First-principles data

Within DFT (r2SCAN), AgCuCs<sub>2</sub>H<sub>4</sub> (C2) is found to have a mean atomic volume of 21 Å³/atom. Within r²SCAN+rVV10, PdSCl2 (P-1) is found to have a mean atomic volume of 22 Å³/atom. Within HSE06+D3, Pd<sub>2</sub>NaO<sub>3</sub> (R-3m) is found to have a mean atomic volume of 14 Å³/atom. Ba4CaZr3O11 (Amm2) was studied in DFT (r2SCAN), where its mean atomic volume equals 16 Å³/atom. HfAg<sub>2</sub>Cs<sub>2</sub>S<sub>4</sub> (C222) was studied in r²SCAN+rVV10, where its mean atomic volume equals 28 Å³/atom. Within HSE06+D3, BaSiOTeSe (P2<sub>1</sub>2<sub>1</sub>2<sub>1</sub>) is found to have a mean atomic volume of 26 Å³/atom. Ir<sub>5</sub>La<sub>2</sub>B<sub>2</sub> (R-3m) was studied in DFT (r2SCAN), where its mean atomic volume equals 16 Å³/atom. Within hybrid DFT (HSE06), cadmium hafnate (R-3) is found to have a mean atomic volume of 13 Å³/atom. Experiment gives Fe2TiO4 (Fd-3m) a volume of 11.14 Å³/atom (diffraction). Within DFT (r2SCAN), iron orthotitanate (Imma) is found to have a mean atomic volume of 11 Å³/atom. HfIrSn (F-43m) was studied in DFT (PBE), where its mean atomic volume equals 22 Å³/atom. WLuN<sub>3</sub> (Pmn2<sub>1</sub>) (spin polarization neglected) was studied in r²SCAN+rVV10, where its mean atomic volume equals 12 Å³/atom. RbBaCuO2 (Cmcm) (no spin) was studied in DFT (r2SCAN), where its mean atomic volume equals 21 Å³/atom. Within DFT (r2SCAN), LuDyS<sub>2</sub> (P4/mmm) is found to have a mean atomic volume of 20 Å³/atom. LiMgPdSn-type RuCoFeSi was studied in DFT (r2SCAN), where its mean atomic volume equals 12 Å³/atom. Measurements on NaBO2 (R-3c) find a volume of 11.08 Å³/atom (diffraction). Within hybrid DFT (HSE06), sodium metaborate (P2<sub>1</sub>/c) is found to have a mean atomic volume of 13 Å³/atom. Experimentally, BeCl2 (Ibam) has a volume of 22.58 Å³/atom (diffraction). BeCl2 (Fdd2) (no spin) was studied in DFT (PBE), where its mean atomic volume equals 26 Å³/atom. RuSrN<sub>2</sub> (P4/mmm) was studied in DFT (r2SCAN), where its mean atomic volume equals 14 Å³/atom. Mo<sub>2</sub>CuCl<sub>7</sub> (P2<sub>1</sub>/m) was studied in r²SCAN+rVV10, where its mean atomic volume equals 24 Å³/atom. Within DFT (r2SCAN), MnRhPtZn (P4mm) is found to have a mean atomic volume of 14 Å³/atom. Cs2RbHgF5 (Pmc21) was studied in DFT (r2SCAN), where its mean atomic volume equals 23 Å³/atom. In the lab, Cs2AgF4 (I4/mmm) shows a volume of 21.27 Å³/atom (diffraction). Cs2AgF4 (Cmce) was studied in r²SCAN+rVV10, where its mean atomic volume equals 21 Å³/atom. Within DFT (r2SCAN), MoNb<sub>2</sub>K<sub>2</sub>O<sub>9</sub> (P-1) is found to have a mean atomic volume of 13 Å³/atom. Within DFT (r2SCAN), GaFe<sub>2</sub>MnN<sub>4</sub> (I-42m) is found to have a mean atomic volume of 11 Å³/atom. Pb<sub>2</sub>LiNaF<sub>6</sub> (Fm-3m) was studied in r²SCAN+rVV10, where its mean atomic volume equals 12 Å³/atom.